DFT results

We ran LDA on VTa2C3 (#164) (remark: doubtful: it includes the strain energy of another functional's geometry) and found that its formation energy from the elements is -0.59 eV per atom.

We ran PET-OMat-S (machine-learned potential) on Hf2TiCN2 (#164) and found that its formation energy from the elements is -1.53 eV per atom.

We ran GGA-PBEsol on HfTi2C3 (I4/mmm) and found that its formation energy from the elements is -0.90 eV per atom.

We ran GGA-PBE on MoSi3C4 (#156) and found that its formation energy from the elements is 0.02 eV per atom.

When PdAuSnSb (#156) is calculated with GGA-PBE, the formation energy from the elements is -0.23 eV per atom.

When TiWRuAl (F-43m) is calculated with PET-MAD-S 1.6 (machine-learned potential), the formation energy from the elements is -0.16 eV per atom.

We ran LDA on PtCuAl (Imm2) and found that its formation energy from the elements is -0.61 eV per atom.

We ran GGA-PBEsol on InBP2 (#156) and found that its formation energy from the elements is 0.15 eV per atom.

We ran optB88-vdW on NbRh (#123) and found that its formation energy from the elements is -0.44 eV per atom.

When GaAl3N2As2 (#115) is calculated with PET-OMat-S (machine-learned potential), the formation energy from the elements is -0.44 eV per atom.

We ran LDA on Ga2PAs (R-3m) and found that its formation energy from the elements is -0.06 eV per atom.

We ran GGA-PBEsol on Mg4Ag4SbAs3 (#215) and found that its formation energy from the elements is -0.23 eV per atom.

We ran r²SCAN on γ-MoC and found that its formation energy from the elements is -0.21 eV per atom. Experiment gives it a formation enthalpy of -8.4 kJ/mol (simple hexagonal, 298 K).

When In3P2As (#119) is calculated with PET-OMat-S (machine-learned potential), the formation energy from the elements is -0.23 eV per atom.

We ran PET-MAD-S 1.6 (machine-learned potential) on Cu2PdH2 (I4/mmm) and found that its formation energy from the elements is 0.06 eV per atom.

We ran MACE-MPA-0 (machine-learned potential) on OsO2 (#136) and found that its formation energy from the elements is -1.06 eV per atom. In the lab, it shows a formation enthalpy of -295 kJ/mol (tetragonal, 298 K).

When HfCl2 (Fm-3m) is calculated with GGA-PBEsol, the formation energy from the elements is -0.90 eV per atom.

We ran PET-OMAD-S (machine-learned potential) on TaNb3C4 (#221) and found that its formation energy from the elements is -0.64 eV per atom.

When WRuCuAl5 (#123) is calculated with r²SCAN, the formation energy from the elements is -0.35 eV per atom.

We ran GGA-PBEsol on TiTa3Al2C2 (#156) and found that its formation energy from the elements is -0.65 eV per atom.

We ran AM05 on Ge3Sn (#115) and found that its formation energy from the elements is 0.04 eV per atom.

When Hf2Ge (#140) is calculated with GGA-PBEsol, the formation energy from the elements is -0.72 eV per atom.

We ran PET-OMat-S (machine-learned potential) on zinc blende SiC and found that its formation energy from the elements is -0.27 eV per atom. Experiment gives SiC (F-43m) a formation enthalpy of -65.3 kJ/mol (cubic, beta, 298.15 K).

We ran PBEsol+D3(BJ) on Na2ZnGe (#216) (remark: doubtful: it includes the strain energy of another functional's geometry) and found that its formation energy from the elements is -0.06 eV per atom.

When Hf2TiNbN4 (#119) is calculated with vdW-DF2 (remark: doubtful: it includes the strain energy of another functional's geometry), the formation energy from the elements is -1.66 eV per atom.

When B1 AgBr is calculated with GGA-PBEsol, the formation energy from the elements is -0.38 eV per atom. Experiment gives AgBr (Fm-3m) a formation enthalpy of -100.37 kJ/mol (298 K).

We ran GGA-PBEsol on Cu2RhPt (#139) and found that its formation energy from the elements is 0.03 eV per atom.

We ran GGA-PBE on Ba3CaS4 (#221) and found that its formation energy from the elements is -2.05 eV per atom.

When rock salt ScAs is calculated with r²SCAN (remark: doubtful: it includes the strain energy of another functional's geometry), the formation energy from the elements is -1.61 eV per atom. As measured, it has a formation enthalpy of -268 kJ/mol (298 K, thermochemical tables).

When GaAl2PN2 (#156) is calculated with GGA-PBEsol, the formation energy from the elements is -0.63 eV per atom.

We ran GGA-PBE on IrO2 (P42/mnm) and found that its formation energy from the elements is -0.80 eV per atom. When it is measured, the formation enthalpy is -249.4 kJ/mol (tetragonal, 298 K).

When GaAl2N2As (I-4m2) is calculated with r²SCAN (remark: doubtful: it includes the strain energy of another functional's geometry), the formation energy from the elements is -0.63 eV per atom.